Calculated properties

Formula & Symmetry & Theory & Result & observed \\
\hline
TiCuAl4 & P3m1 & r2SCAN meta-GGA & mass density 3.948 g cm⁻³; average nearest-neighbor distance ⟨d$_{NN}$⟩ 2.714 Å; lattice parameter a 2.821 Å; average distance from the Ti site to its 12 nearest neighbors 2.793 Å & - \\
orthorhombic Ag$_2$Si & Immm & r2SCAN meta-GGA & mass density 8.137 g cm⁻³; average nearest-neighbor distance ⟨d$_{NN}$⟩ 2.769 Å; lattice parameter a 2.961 Å; b lattice parameter 4.045 Å; c 8.307 Å; average distance from the Ag site to its 12 nearest neighbors 2.864 Å & - \\
rhombohedral HgZn$_2$S$_3$ & R3m & GGA-PBEsol & mass density 5.608 g cm⁻³; average nearest-neighbor distance ⟨d$_{NN}$⟩ 2.350 Å; lattice parameter a 3.885 Å; c 29.05 Å; average distance from the Hg site to its 4 nearest neighbors 2.503 Å & - \\
hexagonal CuGaS$_2$ & P6$_3$/mmc & r2SCAN meta-GGA & mass density 4.257 g cm⁻³; average nearest-neighbor distance ⟨d$_{NN}$⟩ 2.208 Å; lattice parameter a 3.599 Å; c 13.73 Å; average distance from the S site to its 4 nearest neighbors 2.372 Å & CuGaS2 (gallite, I-42d): density 4.2 g/cm³ \\
scheelite-type YVO4 & I41/a & r2SCAN meta-GGA & mass density 4.781 g cm⁻³; average nearest-neighbor distance ⟨d$_{NN}$⟩ 1.827 Å; lattice parameter a 5.028 Å; c 11.20 Å; average distance from the Y site to its 8 nearest neighbors 2.368 Å & a = 5.032, c = 11.233 Å (powder, synchrotron X-ray diffraction); YVO4 (I41/amd): density 4.22 g/cm³ (298 K) \\
PdPtAgGa & I4/mmm & r2SCAN meta-GGA & mass density 13.00 g cm⁻³; average nearest-neighbor distance ⟨d$_{NN}$⟩ 2.657 Å; lattice parameter a 4.126 Å; c 14.38 Å; average distance between Pt and its 13 nearest neighbours 2.828 Å; average distance between Pd and its 13 nearest neighbours 2.826 Å & - \\
tetragonal NaBZrO$_4$ & I$\bar{4}$ & HSE06 hybrid DFT & mass density 3.247 g cm⁻³; average nearest-neighbor distance ⟨d$_{NN}$⟩ 1.673 Å; lattice parameter a 5.076 Å; c 7.504 Å; average distance from the Zr site to its 4 nearest neighbors 1.956 Å & - \\
tetragonal KRbNa$_2$Se$_2$ & P4mm & r2SCAN meta-GGA & mass density 3.027 g cm⁻³; average nearest-neighbor distance ⟨d$_{NN}$⟩ 3.079 Å; lattice parameter a 4.816 Å; c 7.770 Å; average distance from the K site to its 9 nearest neighbors 3.578 Å & - \\
orthorhombic Na$_2$MgCl$_4$ & Cmmm & r2SCAN meta-GGA & mass density 2.093 g cm⁻³; average nearest-neighbor distance ⟨d$_{NN}$⟩ 2.593 Å; lattice parameter a 8.028 Å; b lattice parameter 11.10 Å; c 3.778 Å; average distance from the Mg site to its 6 nearest neighbors 2.533 Å & - \\
HgTe & F-43m & r2SCAN meta-GGA & mass density 7.673 g cm⁻³; average nearest-neighbor distance ⟨d$_{NN}$⟩ 2.847 Å; lattice parameter a 6.574 Å; average distance between Hg and its 4 nearest neighbours 2.847 Å & density 8.17 g/cm³, a = 6.41 Å (zincblende (B3)) \\
rock salt MgTe & - & r2SCAN meta-GGA & mass density 4.804 g cm⁻³; average nearest-neighbor distance ⟨d$_{NN}$⟩ 2.972 Å; lattice parameter a 5.944 Å; shortest interatomic distance involving Mg 2.972 Å & MgTe (wurtzite, P63mc): density 3.86 g/cm³ (calculated (X-ray) density) \\
orthorhombic Nb$_3$VNi$_8$ & Immm & r2SCAN meta-GGA & mass density 8.793 g cm⁻³; average nearest-neighbor distance ⟨d$_{NN}$⟩ 2.508 Å; lattice parameter a 4.407 Å; b lattice parameter 7.760 Å; c 8.827 Å; average distance between Nb and its 10 nearest neighbours 2.574 Å & - \\